Formula	Space group	System	Method	Remark	Result	experiment
CuC6F5	#63	-	rev-vdW-DF2	-	conduction-band effective mass 1.50 m0	-
CuPN2	I-42d	+1.6% biaxial strain in the (100) plane, other dimensions held	HSE	doubtful	directionally averaged hole effective mass (harmonic mean) 1.600 m0	-
Ti2CuAl	#47	at 8 GPa	r²SCAN	-	DOS within ~0.2 eV of E_F 0.738 states/eV per atom	-
MnFe5Ga4	P4/mmm	+1.12% shear strain between [100] and [001]	GGA-PBEsol	-	DOS within ~0.2 eV of E_F 1.160 states/eV per atom; electron spin polarization in an energy window around E_F -21.34 %; maximum site-projected spin moment 2.002 μB; total energy per atom referenced to zero strain 0.644 meV atom⁻¹; shear stress 1.577 GPa	-
WIr2Co	#139	-	r²SCAN	-	net magnetic moment μ 0.46 Bohr magnetons per atom	-
LaCu3O4	#223	-	SevenNet-0 (machine-learned potential)	-	average volume per atom 12.1 Å^3/atom	-
La5V2O12	#12	spins ferromagnetic	GGA-PBEsol	-	average volume per atom 14.5 Å^3/atom	-
IrRhSi2	#11	-1% biaxial strain in the (010) plane	r²SCAN	doubtful: the average over energy may be far from the value at the Fermi level itself, and can even change the other way	DOS within ~0.2 eV of E_F 0.351 states/eV per atom	-
Li3NbS3Se	R3m	-	PET-OMat-S (machine-learned potential)	-	average volume per atom 29.0 Å^3/atom	-
Ca2PtRhSi2	#11	-1.5% biaxial strain in the (001) plane	AM05	-	DOS within ~0.4 eV of E_F 0.565 states/eV per atom	-
YBa2Au3O6	P4/mmm	on the lattice of YBa2Cu3O6	HSE	-	theoretical E_gap 0.00 eV	-
ordered SnNBr0.5I0.5	#25	-	rev-vdW-DF2	-	density ρ 5.668 g/cm³; mean nearest-neighbour distance 2.380 Å; lattice parameter a 3.678 Å; lattice parameter b 4.151 Å; c lattice constant 9.063 Å; ⟨d⟩ from the Sn site to its 4 NNs 2.194 Å	-
AgAsF4	Pmn21	on the lattice of AgSbF4	r²SCAN	doubtful	directionally averaged hole effective mass (harmonic mean) 3.980 m0	-
LiGaGeO4	I-4	-	MACE-MPA-0 (machine-learned potential)	-	ΔE_f -2.00 eV/atom	-
hexagonal K3Bi	#194	at 4 GPa	r²SCAN	-	theoretical E_gap 0.73 eV	-
NbSn2	#181	-	WC	-	DOS within ~0.2 eV of E_F 0.571 states/eV per atom	-
ordered In0.5Ga0.5S0.5Se0.5	#156	-	r2SCAN+D3(BJ)	-	theoretical E_gap 0.96 eV	-
NaBe4P3	#166	-	B3LYP	-	theoretical E_gap 2.13 eV	-
Ti2PdAuGa4	#38	-	MGGAC	-	DOS within ~0.2 eV of E_F 0.663 states/eV per atom	-
Ag2CdSiS4	I-42m	-	GGA-PBEsol	doubtful	static ε_r 9.9	-
MnRhCoGe	#216	+1% uniaxial strain along [111]	HSE	-	theoretical E_gap 0.00 eV	-
SnGe11Si2	#160	-	GGA-PBEsol	-	ΔE_f 0.03 eV/atom	-
YPd5Al4	#123	-	PET-OMat-S (machine-learned potential)	without LO-TO splitting	maximum zone-center phonon frequency (no LO-TO splitting) 308 cm^-1	-
alpha-Sn	#227	-	PET-OMat-S (machine-learned potential)	-	average volume per atom 36.8 Å^3/atom	volume = 34.19 Å³/atom (diffraction)